Calculated properties

compound; space group; case; method; hole effective mass (harmonic mean over directions) [m_0]; measured
wurtzite ZnS; P63mc; -3% biaxial strain in the (0001) plane, other dimensions held; PBE; 0.456; unstrained ZnS (P63mc): hole mass 0.49 m_e (in the basal plane, top)